## monoclinic ordered Mg₀.₅Zn₀.₅Se (space group Cm, no. 8)
r2SCAN+D3(BJ)-ATM results
hole mass (harmonic mean over directions): 0.420 m_e

## orthorhombic TiSi₂C₃ (space group Pmm2, no. 25)
DFT-PBEsol results
volume: 11.2 Å³/atom

## Rh4SiP (space group R-3m)
DFT-r2SCAN results
resistivity times mean free path, ρλ (along c): 7.193 10⁻¹⁶ Ω m²

## HfGa2 (space group Cmcm)
MACE-MPA-0 (machine-learned potential) results
volume: 17.8 Å³/atom
measured: HfGa2 (I41/amd): volume = 17.36 Å³/atom (diffraction)

## MgCu2HfTe4 (space group I-42m), -2% biaxial strain in the (001) plane
LC-ωPBE results
theoretical smallest direct gap: 6.218 eV

## tetragonal Ta-Au-Mg compound Ta₂AuMg (space group P4/mmm, no. 123), on the lattice of Ta2AuAl
DFT-PBEsol results
density of states within about 0.2 eV of the Fermi level: 0.604 states/eV per atom
mean Fermi velocity: 5.151 10⁵ m/s
Drude plasma energy (mean over directions): 5.447 eV
Drude plasma energy (in the basal plane): 6.210 eV
Drude plasma energy (along c): 3.447 eV
resistivity times mean free path, ρλ (mean over directions): 9.527 10⁻¹⁶ Ω m²

## CaGa2SiP3N (space group Cm)
DFT-PBEsol results
remark: doubtful
mean electronic relative permittivity: 11.60
long-wavelength refractive index (mean over directions): 3.406

## rhombohedral rubidium cerium sulfide (RbCeS₂) (space group R3̄m, no. 166), +2.4% uniaxial strain along [1-100], other dimensions held
DFT-r2SCAN results
net magnetic moment: 0.25 μB/atom

## trigonal barium strontium niobium oxide (Ba₃SrNb₂O₉) (space group P3̄m1, no. 164)
DFT-r2SCAN results
remark: without LO-TO splitting
highest zone-center phonon frequency: 830 cm-1

## tetragonal CsHI₂ (space group I4/mcm, no. 140)
DFT-PBEsol results
elastic constant C13: 6.36 GPa
elastic constant C33: 11.19 GPa
elastic constant C44: 4.20 GPa
Poisson's ratio (Hill average): 0.294
longitudinal speed of sound in a polycrystal: 1.936 km/s
transverse speed of sound in a polycrystal: 1.045 km/s

## tetragonal ordered Ga₀.₂Al₀.₈P (space group I4̄, no. 82)
DFT-PBEsol results
remark: without LO-TO splitting
highest zone-center phonon frequency: 436 cm-1

## orthorhombic tungsten aluminum oxide (WAlO₄) (space group Cmmm, no. 65), +3.6% biaxial strain in the (010) plane, other dimensions held
DFT-PBEsol results
remark: doubtful
lowest optical phonon at the zone centre (negative if imaginary): 79.98 cm⁻¹

## trigonal Hg₆SSe₅ (space group P3m1, no. 156)
DFT-r2SCAN results
density: 7.784 g/cm³
mean distance to the nearest neighbour: 2.649 Å
lattice constant a: 4.340 Å
lattice constant c: 21.32 Å
mean distance from the Hg site to its 4 nearest neighbours: 2.661 Å

## Ta7Ir (space group I4/mmm)
HSE03 results
volume: 17.3 Å³/atom

## rhombohedral cesium zinc phosphide (Cs₄ZnP₂) (space group R3̄m, no. 166), +0.8% biaxial strain in the (0001) plane
DFT-r2SCAN results
remark: without LO-TO splitting
highest zone-center phonon frequency: 413 cm-1

## rhombohedral W₃PN₂ (space group R32, no. 155)
DFT-r2SCAN results
density of states within about 0.4 eV of the Fermi level: 0.541 states/eV per atom

## TaRhAl (space group Imma)
DFT-HSE06 results
density of states within about 0.2 eV of the Fermi level: 0.687 states/eV per atom

## trigonal Sn₂TeSe₆ (space group P3̄1m, no. 162)
DFT (LDA) results
volume: 25.1 Å³/atom

## chalcopyrite CdSnAs₂ (space group I4̄2d, no. 122), -1.5% biaxial strain in the (100) plane
DFT-PBEsol results
remark: without LO-TO splitting
highest zone-center phonon frequency: 226 cm-1

## rhombohedral yttrium tungsten oxide (Y₆WO₁₂) (space group R3̄, no. 148), -1.2% uniaxial strain along [0001]
revTPSS results
theoretical smallest direct gap: 3.407 eV

## orthorhombic Y-Ni-Ga compound Y₂Ni₂Ga (space group Immm, no. 71), +1.5% biaxial strain in the (001) plane, other dimensions held
DFT (LDA) results
density of states within about 0.2 eV of the Fermi level: 0.688 states/eV per atom
energy relative to the unstrained cell: 6.238 meV/atom
mean in-plane stress, positive in tension: 3.731 GPa

## monoclinic strontium aluminum oxide (SrAl₂O₄) (space group C2, no. 5)
DFT-r2SCAN results
formation energy: -3.31 eV/atom
measured: SrAl2O4 (P21): formation enthalpy = -2325 kJ/mol (298 K, Barin's thermochemical tables)

## trigonal sodium lithium zinc sulfide (NaLiZnS₂) (space group P3m1, no. 156)
WC results
formation energy: -1.09 eV/atom

## TaCo2Al (space group Fm-3m), -2.25% uniaxial strain along [110], other dimensions held
PBEsol+SOC results
density of states within about 0.2 eV of the Fermi level: 0.512 states/eV per atom
largest spin moment on one atom: 0.938 μB
largest orbital moment on one atom, in size: 0.052 μB
measured: unstrained TaCo2Al (Fm-3m): ordered moment = 0.75 μB (for Co)

## tetragonal Al₃As₂Sb (space group I4̄m2, no. 119), at 4 GPa
DFT-r2SCAN results
theoretical band gap: 1.39 eV

## monoclinic La₃Tl₃SeS₂Te₃ (space group Cm, no. 8)
DFT-r2SCAN results
hole mass (harmonic mean over directions): 0.356 m_e
highest zone-centre vibration of the computed cell: 206.7 cm⁻¹
energy of mixing from LaTlSeTe and LaTlSTe in the R3m structure: 0.133 meV/atom

## orthorhombic ordered Ge₀.₅Si₂.₅C (space group Amm2, no. 38), at 4.5 GPa
DFT-HSE06 results
remark: without LO-TO splitting
highest zone-center phonon frequency: 675 cm-1

## monoclinic lanthanum indium bismuth telluride (LaIn₂BiTe₄) (space group P2/m, no. 10), +1.2% biaxial strain in the (001) plane
DFT (LDA) results
energy relative to the unstrained cell: 1.258 meV/atom
mean in-plane stress, positive in tension: 0.517 GPa

## CaZnBi (space group I4/mmm)
PET-OMAD-S (machine-learned potential) results
volume: 25.2 Å³/atom

## rhombohedral Ba-Au compound Ba₂Au (space group R3̄m, no. 166)
HSEsol results
density of states within about 0.2 eV of the Fermi level: 0.823 states/eV per atom
mean Fermi velocity: 4.260 10⁵ m/s

## tetragonal V-Co compound V₂Co₃ (space group I4/mmm, no. 139)
r2SCAN+rVV10 results
net magnetic moment: 0.43 μB/atom

## trigonal copper aluminum selenide (CuAlSe₂) (space group P3m1, no. 156)
rev-vdW-DF2 results
remark: without LO-TO splitting
highest zone-center phonon frequency: 403 cm-1